Computed values

Experiment gives IrO2 (P42/mnm) a formation enthalpy of -242.7 kJ/mol (298.15 K).
Q: What does RPA give for rutile IrO$_{2}$ (geometry optimized with r2SCAN)?
A: The ΔH$_{f}$ is -0.80 eV atom⁻¹.

As measured, Tl2Te3 (C2/c) has a band gap of 0.7 eV.
Q: What does MS2 give for Tl2Te3 (space group Cc)?
A: The calculated band gap is 0.30 eV.

As measured, CuAlSe2 (I-42d) has a band gap of 2.71 eV (chalcopyrite).
Task: estimate the r2SCAN0 result for chalcopyrite CuAlSe$_{2}$ (space group I$\bar{4}$2d) (geometry optimized with r2SCAN).
Answer: calculated minimum direct energy gap 3.26 eV

Task: estimate the DFT-LDA result for α-MoO3 (space group Pnma) (remark: the highest polar mode's).
Answer: zone-center TO phonon frequency 1037 cm-1

Q: What does rVV10 give for rock-salt CsH?
A: The C$_{33}$ is 30.0 GPa, the C$_{44}$ is 5.0 GPa and the C$_{66}$ is 5.0 GPa.

Q: What does LC-ωPBE give for orthorhombic Ba2SiO4 (space group Pnma) (on the r2SCAN structure)?
A: The calculated minimum direct energy gap is 11.98 eV.

Measurements on CuS (P63/mmc) find a = 3.792, c = 16.34 Å (covellite, 298 K, X-ray diffraction).
Task: estimate the SCAN result for covellite CuS (space group P6$_{3}$/mmc).
Answer: lattice parameter a 3.760 Å and lattice constant c 16.330 Å

Task: estimate the BLYP result for cubic Laves phase LaAl$_{2}$ (space group Fd$\bar{3}$m).
Answer: C$_{33}$ 116 GPa, C$_{44}$ 32.1 GPa and C$_{66}$ 32.1 GPa

When BiCdO2Cl (P21/m) is measured, the volume is 18.65 Å³/atom (293 K, diffraction).
Q: What does r2SCAN+rVV10 give for monoclinic BiCdO$_{2}$Cl (space group P2$_{1}$/m)?
A: The atomic volume is 18.5 Å³/atom.

In the lab, RbBr (Fm-3m) shows a refractive index of 1.5528 (NaCl structure, at 589 nm, 298 K).
Task: estimate the HSEsol result for rock-salt RbBr (space group Fm$\bar{3}$m) (remark: of the electrons alone, at long wavelengths).
Answer: refractive index 1.56 and Δn 0.000

Measurements on Bi2Se3 (R-3m) find a volume of 28.38 Å³/atom (diffraction).
Q: What does PBE+D3 give for α-Bi$_{2}$Se$_{3}$?
A: The atomic volume is 28.3 Å³/atom.

Q: What does r²SCAN give for rhombohedral Sn$_{4}$As$_{3}$ (space group R$\bar{3}$m)?
A: The E$_{coh}$ is 3.15 eV atom⁻¹.

Task: estimate the r2SCAN0 result for monoclinic Na$_{6}$Si$_{3}$OS$_{8}$ (space group P2$_{1}$/c).
Answer: lattice parameter a 6.784 Å, cell length b 14.287 Å, lattice constant c 17.446 Å and angle β between lattice vectors a and c 112.15 degrees

Q: What does r2SCAN0 give for calcite-type FeBO$_{3}$?
A: The calculated band gap is 5.19 eV.

Experimentally, MnNb2O6 (Pbcn) has a static permittivity of 22.4 (ceramic, microwave frequency).
Task: estimate the r2SCAN+D4, with HSE06's ε∞ result for orthorhombic MnNb$_{2}$O$_{6}$ (space group Pbcn).
Answer: static ε$_{r}$ 23.1

Experiment gives LiCdP (F-43m) a band gap of 1.3 eV (half-Heusler).
Q: What does r2SCANh give for half-Heusler LiCdP (space group F$\bar{4}$3m)?
A: The calculated band gap is 1.58 eV.

When CdGeAs2 (I-42d) is measured, the formation enthalpy is -64.8 kJ/mol.
Task: estimate the revPBE result for chalcopyrite CdGeAs2 (space group I-42d).
Answer: ΔH$_{f}$ -0.08 eV atom⁻¹

Experimentally, Mn3Ge (D0_22, I4/mmm) has a saturation moment per atom of 0.23 μB (298 K, composition Mn3.4Ge).
Q: What does GGA-PBEsol give for hexagonal Mn$_{3}$Ge (remark: in its own antiferromagnetic order)?
A: The net magnetization is 0.00 μ_B/atom.

Task: estimate the vdW-DF-cx result for Heusler Ni$_{2}$VGa.
Answer: net magnetization 0.00 μ_B/atom

When CsIO3 (R3m) is measured, the band gap is 4.2 eV (powder).
Task: estimate the r2SCAN, corrected for spin-orbit coupling result for rhombohedral CsIO$_{3}$ (space group R3m).
Answer: calculated band gap 3.31 eV

Q: What does HSE give for monoclinic NaCeP$_{2}$Se$_{6}$ (space group P2$_{1}$/c)?
A: The lattice parameter a is 12.664 Å, the cell length b is 7.794 Å, the lattice constant c is 11.779 Å and the angle β between lattice vectors a and c is 114.08 degrees.

In experiments on HgIn2Te4 (I-42m), a = 6.186, c = 12.37 Å (defect stannite).
Task: estimate the optB86b-vdW result for defect stannite HgIn$_{2}$Te$_{4}$.
Answer: lattice parameter a 6.236 Å and lattice constant c 12.661 Å

Q: What does PBE0 give for NaInTe2 (space group I4/mcm) (on the r2SCAN+rVV10 structure)?
A: The calculated minimum direct energy gap is 2.17 eV.

Task: estimate the GGA-PBEsol result for Ti$_{2}$InC MAX phase.
Answer: atomic volume 14.7 Å³/atom